First-principles data

| crystal | space group | case | lab value | functional | calculated electronic band gap [eV] |
|---|---|---|---|---|---|
| GaAl2CrO6 | Cm | - | - | r2SCAN+U | 2.68 |
| Na8Cr7WO16 | P2/m | - | - | r2SCAN+U | 2.50 |
| Si5O(PO4)6 | R-3 | - | - | DD-r2SCANH | 10.62 |
| MgPtB | P213 | nonmagnetic calculation | - | DFT-PBE | 0.00 |
| Cr2CoNiAs4 | Pmna | - | - | DFT-PBE | 0.00 |
| Sr2BN2(N3) | C2/m | - | - | hybrid DFT (HSE06) | 3.57 |
| KAgTe | Cmme | - | - | DFT (r2SCAN) | 2.40 |
| RbTlZn2F6 | Fm-3m | - | - | HSEsol | 5.65 |
| NiAs-type MgTe | - | - | MgTe (phase not stated): band gap = 3.5 eV (approximate value) | hybrid DFT (HSE06) | 0.00 |
| Sr4Lu6O13 | P21/m | - | - | r2SCANh | 4.17 |
| SrGeO3 | R-3 | - | SrGeO3 (cubic perovskite, Pm-3m): band gap = 2.7 eV | hybrid DFT (HSE06) | 5.35 |
| NbOs2Ir | P4/mmm | - | - | DFT (r2SCAN) | 0.00 |
| EuCrO2 | P4/mmm | - | - | hybrid DFT (HSE06) | 0.09 |
| K2Cu2TiS4 | P42/nnm | - | K2Cu2TiS4 (P42/mcm): band gap = 2.04 eV (optical absorption) | DFT-PBE | 1.63 |
| CsSH | Pnma | - | - | DFT (r2SCAN) | 3.86 |
| LuYTa2O8 | C2 | - | - | hybrid DFT (HSE06) | 5.71 |